According to DFT (PBE), ScTi₃N₄ (#221) (-2% (001) biaxial strain) has a D_calc of 5.246 g cm⁻³, an avg. NN distance r_NN of 2.110 angstrom, a minimum distance from N to its nearest neighbors of 2.110 angstrom, a distance from nitrogen to the furthest atom in its first coordination sphere of 2.173 angstrom and a lattice strain Δd/d_0 of the (001) planes of 0.892 %.
At the DFT (r2SCAN) level, LaY₅Al₂O₁₂ (#8) shows a mean atomic volume of 13.4 Å³ per atom.
According to rev-vdW-DF2, SbBN₂ (#164) (+1.5% uniaxial strain parallel to [0001]) has an orientationally averaged effective hole mass (harmonic average) of 0.591 mₑ, a strain energy of 0.163 meV per atom and a uniaxial normal stress (compression negative) of 0.378 GPa.
At the DFT (PBE) level, Ta₄FeGe₃ (#140) shows a total magnetic moment per atom of 0.30 Bohr magnetons per atom.
At the DFT (r2SCAN) level, Pt₂Si (#62) shows a D(E) averaged from about 0.4 eV below to about 0.4 eV above E_F of 0.138 states/eV per atom.
According to DFT (r2SCAN), Ga₃AlN₄ (#8) has a formation energy from the elements of -0.89 eV per atom.
At the DFT (LDA) level, ScGaN₂ (#74) (remark: doubtful: it includes the strain energy of another functional's geometry) shows a formation energy from the elements of -1.32 eV per atom.
According to DFT (PBEsol), cubic SrRuO₃ has a D_calc of 6.569 g cm⁻³, an avg. NN distance r_NN of 2.118 angstrom, a unit-cell edge length a of 3.911 angstrom and a shortest interatomic distance involving Ru of 1.956 angstrom. Experiment gives SrRuO3 (orthorhombic, Pnma) a density of 6.484 g/cm³.
According to PET-OMAD-S (machine-learned potential), Ga₆PAs₃Sb₂ (#8) has a mean atomic volume of 20.4 Å³ per atom.
At the PET-OMat-S (machine-learned potential) level, In₃PBi₂ (#156) shows a mean atomic volume of 35.4 Å³ per atom.
According to PET-OMat-S (machine-learned potential), Ir₃Cu₅ (#35) (remark: without LO-TO splitting) has a highest optical phonon frequency at Γ of 231 cm^-1.
According to DFT (r2SCAN), ferroelectric NaNO₂ (-1.2% (100) biaxial strain) has a calculated band-gap energy of 2.83 eV. In experiments on unstrained NaNO2 (Imm2), the optical gap is 3.22 eV (77 K, optical absorption onset).
At the SevenNet-l3i5 (machine-learned potential) level, ZrV₃Si₂Ge₂ (#6) shows a G_H of 54.86 GPa, an E_VRH of 147.5 GPa, a polycrystalline Poisson's ratio ν (Hill average) of 0.344, a longitudinal wave velocity of the polycrystalline aggregate of 6.139 km/s, a transverse sound velocity v_t of the polycrystalline aggregate of 2.993 km/s and a Debye temperature from elastic wave velocities of 405.1 K.
According to DFT (r2SCAN), K3CuCr2O8 (P-3m1) has a calculated band-gap energy of 1.20 eV.
According to DFT (PBEsol), AuZn (#227) (cell parameters taken from LiZn) has an avg. NN distance r_NN of 2.614 angstrom and a mean distance d_avg of the 8 nearest atoms from the Au site of 2.614 angstrom.
According to BLYP, a sheet of LiGaSSe (remark: doubtful) has a CBM depth below vacuum of 5.04 eV.